DFT results

Crystal  Space group  Functional  Volume [Å³ per atom]  measured
chalcostibite CuSbS2  Pnma  SCAN  21  volume 20.69 Å³/atom (diffraction)
fcc Pb  -  r²SCAN0  31  volume 30.32 Å³/atom (diffraction)